Simulation summary

When CaAg2Se2 (space group P-3m1, No. 164) is calculated with DFT (LDA), the computed smallest direct gap is 0.444 eV.
We ran DFT (PBEsol) on Ga2Sb (space group P63/mmc, No. 194) (+2.4% axial strain along [0001] at fixed cross-section) (remark: doubtful) and found that its E_strain is 3.277 meV per atom.
We ran hybrid DFT (HSE06) on CsInZrF6 (space group C2, No. 5) and found that its computed smallest direct gap is 5.038 eV.
We ran MACE-MPA-0 (machine-learned potential) on Sn3CdO4 (space group Amm2, No. 38) (remark: doubtful: it includes the strain energy of another functional's geometry) and found that its formation energy is -1.26 eV/atom.
When La4Au3Zn (space group P4/mmm, No. 123) (external pressure of 8 GPa) is calculated with r2SCAN+SOC, the atomic volume is 24.1 Å^3/atom.
We ran r2SCAN+D3(BJ)-ATM on La2SnSe4 (space group C2/m, No. 12) and found that its harmonic mean of the directional hole effective masses is 0.825 mₑ.
When Cu3TiS2Te2 (space group Cmm2, No. 35) is calculated with DFT (r2SCAN), the density of states within about 0.2 eV of the Fermi energy is 0.554 states/eV per atom.
When Mg4Au4Al3Ga (space group P-43m) is calculated with PET-OMAD-S (machine-learned potential), the atomic volume is 19.7 Å^3/atom.
When Ba2SrSb2 (space group P-3m1) is calculated with DFT (r2SCAN), the harmonic mean of the directional hole effective masses is 0.331 mₑ.
We ran DFT (PBEsol) on Co4ZrTaSi4 (space group Cmmm) and found that its min. optical phonon freq. at Γ (imag. as negative) is 103.1 cm^-1.
We ran r2SCAN+rVV10 on Hf2TiSe6 (space group C2/m, No. 12) and found that its computed smallest direct gap is 0.245 eV.
We ran DFT (r2SCAN) on In4AsSb3 (space group I-42m, No. 121) and found that its computed E_gap is 0.00 eV.
We ran PET-OMAD-S (machine-learned potential) on La2SbSe (space group R-3m, No. 166) and found that its atomic volume is 30.6 Å^3/atom.
When zinc telluride (space group P6422, No. 181) (+1.5% strain applied along the [0001] axis) is calculated with Stillinger-Weber (force field) (remark: doubtful: it relaxed to a cell whose proportions differ from the given one's by over 8%), the atomic volume is 26.6 Å^3/atom. In the lab, unstrained ZnTe (F-43m) shows a volume of 28.22 Å³/atom (diffraction).
We ran SevenNet-0 (machine-learned potential) on AgAuSn8 (space group C222, No. 21) and found that its Debye temperature (elastic) is 106.3 K.
We ran vdW-DF2 on SnGe3 (space group R3m) (+1.5% biaxial strain in the (0001) plane) and found that its atomic volume is 30.7 Å^3/atom.